DFT-HSE06 gives GaAl2P2Sb in I-4m2 (+2% biaxial strain in the (001) plane) a calculated smallest direct gap of 1.715 eV.
PBEsol+D3(BJ) predicts that PbCl4 in I-42m (at 1.5 GPa) has a volume of 25.8 Å³/atom. In experiments on PbCl4 (C2/c) at ambient pressure, the volume is 30.40 Å³/atom (150 K, diffraction).
HISS gives Sr3CaZn2N3Cl3 in Cm a calculated band gap of 3.47 eV.
DFT-PBEsol gives ordered Pd4Te0.5S0.5 in P-4 (-2.4% biaxial strain in the (001) plane) a lowest optical phonon at the zone centre (negative if imaginary) of 62.13 cm⁻¹.
DFT-r2SCAN gives Ruddlesden–Popper Sr3Ti2O7 in I4/mmm (+2.25% shear strain between [100] and [001]) an energy relative to the unstrained cell of 1.693 meV/atom and a shear stress of 1.866 GPa.
rVV10 gives GeSH2 in Cm a calculated band gap of 2.06 eV.
r2SCAN+D3(BJ)-ATM predicts that Mg2ZrZn6 in P6/mmm has a volume of 16.4 Å³/atom.
DD-r2SCANH gives Ca2VAsO7 in Cm (+1% uniaxial strain along [100]) a calculated smallest direct gap of 7.131 eV.
DFT-PBEsol predicts that Ti3ReAu2 in P4/mmm (remark: without LO-TO splitting) has a top optical phonon of 302 cm-1.
DFT-r2SCAN predicts that Mn2FeOsSi8 in I4/mmm has an energy of formation of -0.19 eV/atom.
DFT-r2SCAN gives Hg2ZnSSe2 in Imm2 (on the lattice of Cd2ZnSSe2) (remark: doubtful: the gap is so narrow that the bands may be crossed or inverted) a calculated smallest direct gap of 0.112 eV.
PET-OMat-S (machine-learned potential) predicts that Al3As2Sb in Imm2 has an elastic Debye temperature of 342.9 K.